In experiments on LiO2 (Fm-3m), the volume is 8.59 Å³/atom (diffraction). When orthorhombic LiO2 (Pbca) is calculated with DFT-PBEsol, the average volume per atom is 9.4 Å3/atom. When monoclinic Sr6SeTe5 (C2/m) is calculated with DFT-r2SCAN, the average volume per atom is 36.6 Å3/atom.